In experiments on Ti2GaN (P63/mmc), a = 3.004 Å (hexagonal). Calculations on MAX-phase Ti2GaN with optB88-vdW yield a lattice constant a of 3.014 Å and a lattice parameter c of 13.259 Å. With revPBE, we obtain for YbIn3 (Pm-3m) an enthalpy of formation of -0.33 eV/atom. Calculations on K3Cr2P3S12 (P21/c) with RPBE (remark: it relaxed far from the starting structure) yield a lattice constant a of 10.493 Å, a b of 13.344 Å, a lattice parameter c of 19.880 Å and a unit cell parameter beta of 113.43 degrees. With revTPSS, we obtain for Re2C (P63/mmc) a volume of 11.4 Å^3/atom. Experiment gives Ga2O3 (C2/m) a refractive index of 1.93. With PBE0, we obtain for β-Ga2O3 (C2/m) (remark: of the electrons alone, at long wavelengths) a refractive index n of 1.89 and an optical anisotropy Δn of 0.0371. Experimentally, GdAlO3 (Pnma) has a formation enthalpy of -1785 kJ/mol (perovskite, 298 K). Calculations on GdAlO3 perovskite (Pnma) with r2SCAN0 yield an enthalpy of formation of -3.64 eV/atom. In the lab, TaMn2 (P63/mmc) shows a volume of 13.26 Å³/atom (diffraction). Calculations on TaMn2 (P63/mmc) with SCAN yield a volume of 13.9 Å^3/atom. As measured, Cs2HgSn3Se8 (P212121) has a volume of 33.20 Å³/atom (293 K, diffraction). Calculations on Cs2HgSn3Se8 (P212121) with AM05 yield a volume of 36.6 Å^3/atom. As measured, Be3Al2Si6O18 (P6/mcc) has a refractive index of 1.598 (beryl, at 589 nm, single listed index) and a size of the birefringence of 0.006 (beryl, at 589 nm, uniaxial negative). Calculations on Be3Al2Si6O18 (P6/mcc) (using the r²SCAN-relaxed structure) with r2SCAN with independent particles and G0W0's gap, at long wavelengths yield a refractive index n of 1.49 and an optical anisotropy Δn of 0.00271. Calculations on RbOs2O6 (Fd-3m) with vdW-DF2 yield an enthalpy of formation of -1.52 eV/atom. Measurements on Ba2YInSe5 (Cmc21) find a band gap of 2.31 eV (powder, diffuse reflectance). Calculations on Ba2YInSe5 (Cmc21) (after r2SCAN+rVV10 structural relaxation) with G0W0@r2SCAN yield a calculated band gap E_g of 2.52 eV. As measured, Rb2ZrF6 (P-3m1) has a volume of 17.60 Å³/atom (diffraction). With vdW-DF-cx, we obtain for Rb2ZrF6 (P-3m1) a volume of 17.6 Å^3/atom. Measurements on TlBr (Pm-3m) find a volume of 31.52 Å³/atom (diffraction). With r2SCANh, we obtain for CsCl-type TlBr (Pm-3m) a volume of 31.9 Å^3/atom. Experimentally, Lu (P63/mmc) has a volume of 29.69 Å³/atom (diffraction). With DFT-r2SCAN, we obtain for Lu (P63/mmc) a volume of 29.3 Å^3/atom. Measurements on MnP4 (P-1) find a volume of 14.61 Å³/atom (diffraction). Calculations on 2-MnP4 with DFT-HSE06 yield a volume of 14.3 Å^3/atom. When Fe2Mo3O8 (P63mc) is measured, the ordered moment is 4.61 μB (hexagonal polar, for Fe, 1.7 K, neutron powder diffraction). With revPBE+D3, we obtain for Fe2Mo3O8 (P63mc) (remark: D3 may have made this false) a spin magnetic moment μ_S on the iron atom of 3.33 μB and a spin magnetic moment μ_S on the molybdenum atom of 0.02 μB. In experiments on Pb3Bi2S6 (Cmcm), a = 4.09, b = 13.58, c = 20.51 Å (diffraction, on the paper's own axes). Calculations on lillianite Pb3Bi2S6 with BLYP yield a lattice constant a of 4.172 Å, a b of 14.064 Å and a lattice parameter c of 21.552 Å. As measured, EuS (Fm-3m) has a = 5.968 Å. Calculations on rock-salt EuS with r2SCAN+D3 yield a lattice constant a of 5.834 Å. When NiF2 (P42/mnm) is measured, the Debye temperature is 459 K (single crystal, from elastic constants). With B3LYP, we obtain for rutile NiF2 a Debye temperature T_D of 463 K. Calculations on CsPbI2Br (Pnma) with vdW-DF2 yield an enthalpy of formation of -1.22 eV/atom. Experiment gives RuSb2 (Pnnm) a Debye temperature of 359 K (single crystal, calorimetric, specific heat). With OFR2, we obtain for marcasite-type RuSb2 (Pnnm) a longitudinal sound speed of 5.24 km/s, a speed of sound (shear) of 3.10 km/s and a Debye temperature T_D of 366 K. Measurements on NiTiO3 (R-3) find an ordered moment of 2.25 μB (for Ni). Calculations on ilmenite NiTiO3 (R-3) with optB88-vdW yield a spin magnetic moment μ_S on the nickel atom of 1.49 μB. As measured, CuZn (Pm-3m) has a shear modulus of 36.9 GPa (298 K, Hill average of single-crystal elastic constants, ultrasonic), a Poisson's ratio of 0.356 (298 K, adiabatic, Hill average of single-crystal elastic constants, ultrasonic), a C11 of 129.1 GPa (experiment) and a C12 of 109.1 GPa (beta-brass, single crystal, 298 K, ultrasonic pulsing). As measured, CuZn (bcc) has a Young's modulus of 98.067 GPa (polycrystal). With LAK, we obtain for β-brass (CuZn) (Pm-3m) a shear modulus (isotropic average) of 43.6 GPa, an E_iso of 117 GPa, an effective isotropic Poisson ratio of 0.338, a c11 of 136 GPa, a c12 of 112 GPa and a c13 of 112 GPa. Calculations on infinite-layer LaNiO2 with MS2 yield an enthalpy of formation of -2.32 eV/atom. Experimentally, FeTe2 (Pnnm) has a volume of 21.44 Å³/atom (diffraction). Calculations on marcasite FeTe2 (Pnnm) with DFT-PBE yield a volume of 21.4 Å^3/atom. Calculations on Na6Si3OS8 (P21/c) (on the r2SCAN structure) with an optimally tuned hybrid yield a calculated E_g^dir of 6.12 eV. Calculations on Lu5Sn3 (P63/mcm) with DFT-PBEsol yield an enthalpy of formation of -0.70 eV/atom. Experiment gives FePt3 (Pm-3m) a formation enthalpy of -82.78 kJ/mol, or -0.2145 eV/atom (high-temperature direct synthesis calorimetry). With r2SCAN, corrected for spin-orbit coupling, we obtain for L12 FePt3 (Pm-3m) an enthalpy of formation of -0.28 eV/atom. Experimentally, BaI2 (Pnma) has a formation enthalpy of -144.5 kcal/mol (298 K). With revPBE+D3, we obtain for orthorhombic BaI2 (Pnma) an enthalpy of formation of -1.88 eV/atom. As measured, AgAlSe2 (I-42d) has a = 5.974 Å (powder X-ray diffraction). Calculations on chalcopyrite AgAlSe2 (I-42d) with PBE+D3 yield a lattice constant a of 5.958 Å and a lattice parameter c of 10.916 Å. Calculations on Y5Pb3 (P63/mcm) with vdW-DF2 yield a volume of 31.4 Å^3/atom. In the lab, CsBr (Pm-3m) shows a band gap of 7.3 eV. Calculations on CsCl-type CsBr (Pm-3m) (after r2SCAN+rVV10 structural relaxation) with HLE17 yield a calculated E_g^dir of 6.05 eV.